First-principles data

Zn₄Pb₄S₇Se (P3m1, trigonal), in the Pb₄Cd₄S₇Se lattice by HSE06 hybrid DFT => theoretical smallest direct gap 1.281 eV
Hg₃Cd₂S₂Se₃ (Cm, monoclinic), biaxially strained by -1.2% in the (100) plane by HSE06 hybrid DFT => theoretical smallest direct gap 0.625 eV
aluminum lutetium scandium oxide Al₃LuSc₂O₉ (P3m1, trigonal) by LAK => theoretical smallest direct gap 2.610 eV
double perovskite TaYSr₂O₆, under 8 GPa by optB88-vdW => theoretical smallest direct gap 4.083 eV [experiment: TaYSr2O6 (P21/c) at ambient pressure: optical gap = 4.7 eV (at room temperature, from the onset of optical absorption)]
C₁₂H₂₈NiP₂Se₄ (P2₁/c, monoclinic), under 1.5 GPa by r²SCAN+rVV10 => theoretical smallest direct gap 1.322 eV
C₆H₇FO₃ (P1, triclinic), under 2 GPa by DD-r²SCANH => theoretical smallest direct gap 9.284 eV
PbN₃Br (P2₁/m, monoclinic) by DFT (PBEsol) => theoretical smallest direct gap 2.816 eV
Cu4Zn2SiGeS8 (C2) by DFT (PBEsol) => theoretical smallest direct gap 0.909 eV
Cu2GeSn3O6 (Cm) by HSE06 hybrid DFT => theoretical smallest direct gap 1.412 eV
Sr3MgZr4O12 (P-42m) by CAM-B3LYP => theoretical smallest direct gap 8.601 eV
magnesium cadmium selenide MgCd₅Se₆ (R3, rhombohedral) by DFT (PBEsol) => theoretical smallest direct gap 0.815 eV
CdNaCO₃F (P6̄m2, hexagonal) by DFT (PBEsol) => theoretical smallest direct gap 2.099 eV
4H-SiC (P6₃mc, hexagonal), under +4.5% shear between [11̄00] and [112̄0] by GFN1-xTB (tight binding) => theoretical smallest direct gap 3.020 eV [experiment: unstrained SiC (3C, F-43m): smallest direct gap = 6.0 eV (298 K)]
Ga₃InBP₅ (R3m, rhombohedral), under biaxial strain of -2.25% in the (112̄0) plane, other dimensions fixed by evGW0@r²SCAN => theoretical smallest direct gap 0.941 eV
BaSrNb4O12 (P2/m), -1.2% biaxial strain in the (100) plane by DSH => theoretical smallest direct gap 5.597 eV [experiment: unstrained Ba0.5Sr0.5Nb2O6 (alloy, P4bm): smallest direct gap = 4.4 eV (photoelectrolysis quantum efficiency)]
KRuAlH6 (P312) by TASK => theoretical smallest direct gap 2.973 eV